First-principles data

- GaAlInN3 (space group P3m1): WC computed widest gap near the Fermi level 1.378 eV, computed gap between filled and empty levels 1.378 eV
- In7PAs6 (space group R3): DFT-HSE06 computed widest gap near the Fermi level 0.500 eV, computed gap between filled and empty levels 0.500 eV
- ordered Sn0.5Ge0.25Si0.25 (space group R3m, no. 160), neutral antisite tin on the silicon sublattice, 28-atom cell: DFT-HSE06 computed widest gap near the Fermi level 0.604 eV, computed gap between filled and empty levels 0.604 eV
- beta-germanium(IV) nitride: HSE06@PBE computed widest gap near the Fermi level 3.431 eV, computed gap between filled and empty levels 3.431 eV
- Hf1 S8 Ti2 Zr1 (space group P2/m, no. 10), neutral antisite hafnium on the titanium sublattice (site 1 of 2), 24-atom cell: HSEsol computed widest gap near the Fermi level 0.752 eV, computed gap between filled and empty levels 0.752 eV
- ordered In0.25Ga0.75N (space group Amm2, no. 38), under -0.5% of biaxial strain in the (010) plane ({110} on the underlying cubic axes): HSE06@PBE computed widest gap near the Fermi level 1.749 eV, computed gap between filled and empty levels 1.749 eV [experiment: In0.25Ga0.75N (alloy, wurtzite, P63mc): band gap = 2.71 eV (film, spectroscopic ellipsometry)]
- Ge1 O8 Zr3 (space group Cmmm, no. 65): DFT-r2SCAN computed widest gap near the Fermi level 2.924 eV, computed gap between filled and empty levels 2.924 eV
- ordered Sn0.125Si0.375Ge0.5 (space group P-43m, no. 215): r2SCAN0 computed widest gap near the Fermi level 1.577 eV, computed gap between filled and empty levels 1.577 eV